| crystal | space group | case | functional | result | expt. |
|---|---|---|---|---|---|
| K3Ta2NbO9 | P4/mmm | - | r2SCAN meta-GGA | average volume per atom 12.7 Å^3/atom | - |
| elemental silicon | - | - | HSE06 hybrid DFT | calculated lowest direct band-gap energy E_dir 3.308 eV | smallest direct gap 3.4 eV (300 K) |
| TiMoN2 | P-6m2 | - | PET-MAD-S 1.6 (machine-learned potential) | formation enthalpy -1.15 eV/atom | - |
| LaCrGe3 | P63/mmc | +3% biaxial strain in the (11-20) plane | DFT (PBEsol) | mean density of states in a window of roughly ±0.2 eV centred on E_F 0.472 states/eV per atom; electron spin polarization in an energy window around E_F 16.64 %; maximum local spin moment 2.207 μ_B | unstrained LaCrGe3 (P63/mmc): ordered moment 1.22 μB (for Cr, by neutron diffraction) |
| ZnMgO2 | I-42d | - | PBE+D3(BJ) | E − E(Cmmm ordering) -2.893 meV atom⁻¹ | - |
| zirconium disulphide | P21/c | ε_[001] = +1.5%, uniaxial | GFN1-xTB (tight binding) | calculated lowest direct band-gap energy E_dir 0.739 eV | - |
| AlB2N3 | Imm2 | - | DFT (PBE) | cell parameter a 2.734 angstrom; lattice parameter b 8.213 angstrom; c 3.935 angstrom; theoretical density 3.407 g/cm³; mean distance to the closest neighbouring atom 1.622 angstrom; smallest first-neighbour distance of boron 1.576 angstrom | - |
| Nb5Hf3C2N6 | Amm2 | +2% (001) biaxial strain | r2SCAN meta-GGA | maximum first-shell N–neighbour separation r_max 2.366 angstrom; lattice strain Δd/d_0 of the (001) planes -1.499 % | - |